Simulation summary

Within rVV10, rock-salt ZrN [Fm-3m] is found to have a G (polycrystalline average) of 140 GPa, a polycrystalline Young's modulus E of 353 GPa, a Poisson's ratio (polycrystalline average) of 0.257, a second-order elastic constant C11 of 506 GPa, a second-order elastic constant C12 of 110 GPa and a second-order elastic constant C13 of 110 GPa. When it is measured, the shear modulus is 157 GPa (cubic rocksalt), the Young's modulus is 510 GPa (fcc), the Poisson's ratio is 0.26, the C11 is 471 GPa (rock salt) and the C12 is 88 GPa (rock salt). ZnO was studied in PBE0, where its total (electronic + ionic) dielectric constant equals 8.4. When it is measured, the static permittivity is 8.5 (300 K). Ga2CaO4 [Pna21] (at the r2SCAN+D4 geometry) was studied in r2SCAN (remark: of the electrons alone, at long wavelengths), where its index of refraction (n) equals 1.82 and its linear birefringence equals 0.0435. Experiment gives Ga2CaO4 (phase not stated) a refractive index of 1.751 (at 589 nm, least principal value). Within r²SCAN+D3, GaFeCo2 [Fm-3m] is found to have a net magnetization of 1.28 μB/atom. Experiment gives it a net moment of 1.26 μB/atom. pyrite-type RuO2 was studied in r2SCAN, where its atomic volume equals 9.5 Å³ per atom. In the lab, RuO2 (P42/mnm) shows a volume of 10.45 Å³/atom (diffraction). Ce2O3 [P-3m1] was studied in revPBE+D3, where its net magnetization equals 0.40 μB/atom. tetradymite-type Sb2Te2Se [R-3m] was studied in r²SCAN+D4, where its atomic volume equals 31.3 Å³ per atom. As measured, it has a volume of 30.32 Å³/atom (302 K, diffraction). Mo3Zn2O8 [P63mc] was studied in vdW-DF3-opt2, where its formation energy from the elements equals -1.98 eV/atom. PrAs [Fm-3m] was studied in HSE06, where its atomic volume equals 28.1 Å³ per atom. In experiments on it, the volume is 26.96 Å³/atom (diffraction). Co2Si [Pnma] was studied in HSE06, where its atomic volume equals 11.1 Å³ per atom. In the lab, it shows a volume of 10.89 Å³/atom (diffraction). Within BEEF-vdW, CdEuGeS4 [Ama2] (remark: in its own antiferromagnetic order) is found to have a net magnetization of 0.00 μB/atom. BiAgP2Se6 [R-3] was studied in vdW-DF-cx, where its atomic volume equals 24.9 Å³ per atom. Experiment gives it a volume of 25.30 Å³/atom (293 K, diffraction).